crystal	symmetry	case	method	remark	result	observed
rhombohedral lead titanium oxide	R3m	-	MACE-MPA-0 (machine-learned potential)	-	lowest Γ-point phonon frequency excluding acoustic modes (imaginary reported as negative) 60.29 cm-1	-
tetragonal AlInP<sub>2</sub>	P-4m2	-	PBE+D3	-	directional harmonic mean hole mass ⟨1/m<sub>h</sub>*⟩⁻¹ 0.242 m0	-
cubic lead zirconate titanate 50/50	Fm-3m	-	DFT-LDA	-	mean atomic volume 12.7 Å^3/atom	-
trigonal Zn<sub>4</sub>MgO<sub>5</sub>	P3m1	+1% biaxial strain parallel to (0001)	DFT (PBEsol)	-	strain energy per atom 1.410 meV/atom; mean in-plane stress (negative in compression) 2.060 GPa	-
orthorhombic calcium diiodide	Pnnm	-	DFT (PBEsol)	-	lowest Γ-point phonon frequency excluding acoustic modes (imaginary reported as negative) 33.08 cm-1; one-third of the trace of the high-frequency dielectric tensor 3.984; zero-frequency electronic refractive index (directional average) 1.996	CaI2 (P-3m1): refractive index 1.8 (at 410 nm)
rhombohedral Zn<sub>2</sub>SeTe	R3m	-3% biaxial strain in (0001), no Poisson relaxation	Stillinger-Weber (force field)	without LO-TO splitting	ω<sub>max</sub>(Γ) 333 cm-1	-
Sr3CdIrO6	R-3c	-0.8% biaxial strain in the (0001) plane	DFT-LDA	-	maximum local spin moment 0.267 μ_B; strain energy per atom 1.298 meV/atom; mean in-plane stress (negative in compression) -1.892 GPa	-
TiZr2Al	Fm-3m	on the lattice of HfZr2Al	rSCAN	-	N(E) within ~0.2 eV of E<sub>F</sub> 0.711 states/eV per atom; mean carrier speed at the Fermi energy 3.126 10⁵ m/s; spin polarization P close to the Fermi level -33.93 %; maximum local spin moment 1.535 μ_B	-
trigonal GaInNAs	P3m1	-	SevenNet-0 (machine-learned potential)	-	lowest Γ-point phonon frequency excluding acoustic modes (imaginary reported as negative) 61.16 cm-1	-
hexagonal diamond elemental silicon	P6<sub>3</sub>/mmc	uniaxially strained by +1% along [1-100]	SCC-DFTB (tight binding)	-	mean atomic volume 20.5 Å^3/atom	unstrained Si (Fd-3m): volume 20.02 Å³/atom (298 K, diffraction)
Mg5S4Te	R3m	-	PET-MAD-S 1.6 (machine-learned potential)	-	mean atomic volume 24.6 Å^3/atom	-
Ge2SiN4	Cc	at 16 GPa	DFT (PBEsol)	-	average electron effective mass 0.41 m0	-
Ge<sub>2</sub>CO<sub>2</sub>	-	2D slab	PBE0@PBE	-	calculated E<sub>g</sub> 3.88 eV	-
δ-WN	P-6m2	-	PET-MAD-S 1.6 (machine-learned potential)	-	lowest Γ-point phonon frequency excluding acoustic modes (imaginary reported as negative) 397.5 cm-1	-
monoclinic Al<sub>2</sub>RhRu	Pm	-	DFT (PBE)	-	mean atomic volume 13.5 Å^3/atom	-
InBiPBr	-	sheet, on the lattice of InBiPCl	hybrid DFT (HSE06)	-	calculated E<sub>g</sub> 0.00 eV	-